Calculated properties

trigonal C3 Si2 Ti1 (No. 156), at 10 GPa; r²SCAN; average volume per atom: 10.7 Å³ per atom
Na2CdSSe (Cm); PBEsol; average volume per atom: 23.2 Å³ per atom
rhombohedral Ta2 V3 W1 (No. 166); LDA; average volume per atom: 14.9 Å³ per atom
rhombohedral Gd6 O12 Te1 (No. 148); HSEsol; average volume per atom: 13.8 Å³ per atom
In4P3As (P3m1); rSCAN; average volume per atom: 26.2 Å³ per atom
cubic Hf3 In1 (No. 223); LAK; average volume per atom: 22.7 Å³ per atom
Hf4AuZnN2 (P-6m2); MS-PBEl; average volume per atom: 15.6 Å³ per atom
Ca2Au2CoNiP4 (C222); r²SCAN; average volume per atom: 16.5 Å³ per atom
orthorhombic Li1 Na1 O4 Pd3 (No. 44); MS1; average volume per atom: 12.1 Å³ per atom
trigonal C6 Si5 V1 (No. 156); PET-OMat-S (machine-learned potential); average volume per atom: 10.7 Å³ per atom
orthorhombic Ag1 In1 Se2 (No. 31); HSE06; average volume per atom: 28.7 Å³ per atom; vs measured: Ag1 In1 Se2 (I-42d): volume 27.27 Å³/atom (diffraction)
cubic Ge1 Nb1 Rh1 (No. 216), uniaxial strain ε = +1.5% along [110]; LDA; average volume per atom: 16.9 Å³ per atom
cubic Ir7 Zn1 (No. 225); HSE06; average volume per atom: 13.9 Å³ per atom
orthorhombic Ir5 Pt1 (No. 65), +2% equibiaxial strain in (001); vdW-DF2; average volume per atom: 16.4 Å³ per atom
rhombohedral As3 Ga7 N3 Sb1 (No. 146); PBEsol; average volume per atom: 17.5 Å³ per atom
cubic Ca1 Cu1 Y1 Zn1 (No. 216); r²SCAN; average volume per atom: 22.1 Å³ per atom
orthorhombic Ag1 In1 Sn1 (No. 46); r2SCAN+rVV10; average volume per atom: 22.5 Å³ per atom
cubic Ag7 Ni1 (No. 225); PET-OMat-S (machine-learned potential); average volume per atom: 16.9 Å³ per atom
rhombohedral Al4 Ga1 N5 (No. 160), at 8 GPa; r²SCAN; average volume per atom: 10.2 Å³ per atom
pilsenite (Bi$_{4}$Te$_{3}$) (No. 166); HSE06; average volume per atom: 35.3 Å³ per atom; vs measured: volume 34.22 Å³/atom (diffraction)
tetragonal Al3 In1 P4 (No. 115), at 2 GPa; WC; average volume per atom: 21.1 Å³ per atom
Ta3Se (Pm-3n); LDA; average volume per atom: 16.6 Å³ per atom
monoclinic O4 Pb3 (No. 14); r2SCAN+rVV10; average volume per atom: 18.3 Å³ per atom; vs measured: O4 Pb3 (Pbam): volume 18.12 Å³/atom (5 K, diffraction)
triclinic Ag2 Ga1 S1 Sc1 Se3 (No. 1); r2SCAN+D3(BJ)-ATM+SOC; average volume per atom: 25.0 Å³ per atom